According to DFT-PBEsol, tetragonal Be2SeTe in I-42d has a mean atomic volume of 19.3 A^3/atom.
At the DFT-PBEsol level, hexagonal CuIn in P6_3/mmc (remark: without LO-TO splitting) shows a highest optical phonon frequency at Γ of 244 1/cm.
At the PET-OMat-S (machine-learned potential) level, rhombohedral GaAl3P3Sb in R3m shows an E_form of -0.41 eV per atom.
According to r²SCAN+SOC, YSc3 in P63/mmc has a mean atomic volume of 26.9 A^3/atom.
At the DFT-PBEsol level, tetragonal MgS in P4_2/mnm (remark: without LO-TO splitting) shows a highest optical phonon frequency at Γ of 365 1/cm. Experiment gives MgS (Fm-3m) a highest zone-centre phonon of 240 cm⁻¹ (infrared spectroscopy).
At the DFT-HSE06 level, LaYGaSn in Amm2 shows an isotropic aggregate VS of 2.597 km s⁻¹ and a ΘD (elastic) of 281.9 K.
According to DFT-HSE06, Ga4NAs2Sb in I-42m (at 1.5 GPa) has a calculated Eg (direct) of 1.120 eV.
At the DFT (LDA) level, tetragonal NbZn2Al in P4/mmm shows a calculated band-gap energy of 0.00 eV.
According to DFT-r2SCAN, Ba2SnS4 in Ama2 has a mean atomic volume of 30.7 A^3/atom. As measured, Ba2SnS4 (Pna21) has a volume of 29.54 Å³/atom (diffraction).
At the DFT (LDA) level, tetragonal YHfRuAg in P4mm shows a calculated band-gap energy of 0.00 eV.
According to optPBE-vdW, tetragonal CaPtZn2 in P4/mmm has an E_form of -0.43 eV per atom.
According to DFT-r2SCAN, Ca2NBr in R-3m has an E_form of -1.70 eV per atom.
At the DFT-PBEsol level, orthorhombic BaCd3Te4 in Cmmm (remark: without LO-TO splitting) shows a highest optical phonon frequency at Γ of 149 1/cm.
At the DFT-r2SCAN level, Co4Al3Si in P4/mmm shows a lowest zone-center optical phonon frequency (negative if imaginary) of -36.79 1/cm.
According to MACE-MPA-0 (machine-learned potential), tetragonal Au5Cu4 in I4/mmm has a G_VRH of 27.80 GPa, a VRH Young's modulus of 77.98 GPa, a C11 of 154.2 GPa, a C12 of 118.7 GPa, a C13 of 127.4 GPa and a C33 of 142.2 GPa.
At the HISS+SOC level, cubic ZrTa3C4 in Pm-3m shows a mean atomic volume of 11.3 A^3/atom.
At the DFT-HSE06 level, Mn9CoPt2 in P-3m1 (remark: not the ground state; doubtful: it includes the strain energy of another functional's geometry) shows a mixing enthalpy with respect to Pm-3m Mn3Co and Pm-3m Mn3Pt of 157.9 meV atom⁻¹.
At the DFT-r2SCAN level, trigonal In3NSb2 in P3m1 (remark: without LO-TO splitting) shows a highest optical phonon frequency at Γ of 500 1/cm.
According to DFT-PBEsol, Ti3Sn in Pm-3m (+1.6% biaxial strain in the (001) plane, other dimensions held) (remark: without LO-TO splitting) has a highest optical phonon frequency at Γ of 242 1/cm.
At the DFT-r2SCAN level, tetragonal Cs2KRbS2 in P-4m2 shows a mean atomic volume of 41.3 A^3/atom.
At the DFT-HSE06 level, cubic Ga4P3Sb in P-43m shows a calculated band-gap energy of 1.10 eV.
According to DFT-PBEsol, monoclinic Sr2Sb2O2S3 in C2/m (-1.2% biaxial strain in the (001) plane) (remark: doubtful) has an average high-frequency dielectric constant of 9.195 and a direction-averaged n(0) of 3.032.
According to DFT-PBEsol, rhombohedral In2Ga2AlP5 in R3m has an incompressibility of 76 GPa.
At the DFT-r2SCAN level, Hg4S3Se in I4/mmm (on the lattice of Cd4S3Se) shows a lowest zone-center optical phonon frequency (negative if imaginary) of 41.61 1/cm.
According to DFT-HSE06, tetragonal MgZn3Zr4Rh4 in I4mm (-2.4% uniaxial strain along [001], other dimensions held) has a DOS within ~0.4 eV of EF of 0.431 states/eV per atom, a strain-induced change in total energy of 5.896 meV atom⁻¹ and a uniaxial stress (tension positive) of -5.000 GPa.
According to DFT-r2SCAN, MoPtAl2 in P4/mmm (-1% biaxial strain in the (001) plane) has a lowest zone-center optical phonon frequency (negative if imaginary) of 114.4 1/cm.
According to DFT-r2SCAN, orthorhombic SrCuO2 in Cmcm (at 7.5 GPa) has an a of 3.432 Å, a b of 15.99 Å, a c-axis lattice parameter of 3.867 Å, a calculated density of 5.731 g/cc, an average distance from each atom to its closest neighbor of 2.015 Å and a minimum first-shell distance around Sr of 2.436 Å. In experiments on SrCuO2 (Cmcm) at ambient pressure, the density is 5.32 g/cm³ (single crystal, X-ray density). In experiments on SrCuO2 (orthorhombic, zigzag Cu-O chains, Cmcm), a = 3.574, b = 16.332, c = 3.911 Å (powder X-ray diffraction, on the paper's own axes).
At the DFT-PBEsol level, CuScBiCrO6 in Cm shows a net magnetization of 0.10 μ_B/atom.
At the PET-OMat-S (machine-learned potential) level, rhombohedral Cd3Zn2Se2Te3 in R3m (-1.5% biaxial strain in the (0001) plane) shows a strain-induced change in total energy of 3.558 meV atom⁻¹ and a mean biaxial stress (tension positive) of -1.242 GPa.
At the rev-vdW-DF2 level, trigonal HfZrSnTe6 in P3m1 shows an E_form of -0.60 eV per atom.
According to DFT-HSE06, rhombohedral Ca2IrB in R3m has a calculated band-gap energy of 0.00 eV.
According to r²SCAN+D3(BJ), SbN2F5 in Immm has a conduction-band effective mass of 1.28 m₀.